[DFT-LDA] Ni9GeSb2 (P4/mmm), -2% [001] uniaxial strain: near-Fermi-level density of states (DOS, window half-width ≈ 0.4 eV) = 0.683 states/eV per atom
[DFT (r2SCAN)] Cs2CrF5 (P4/mmm), on the lattice of Cs2MoF5: mean nearest-neighbor separation = 2.238 Å, ⟨d⟩ from the Cr site to its 6 NNs = 1.959 Å
[hybrid DFT (HSE06)] Mn2Al3Ga3 (C222), (001) plane strained biaxially by +1.2%: near-Fermi-level density of states (DOS, window half-width ≈ 0.2 eV) = 0.354 states/eV per atom, degree of spin polarisation around EF = -15.63 %, maximum site-projected spin moment = 4.127 Bohr magnetons
[HSE06+D3(BJ)] MnS2 (Fmm2): calculated energy gap = 0.00 eV [experiment: MnS2 (Pa-3): band gap 2.0 eV (approximate value quoted from Zhou et al.)]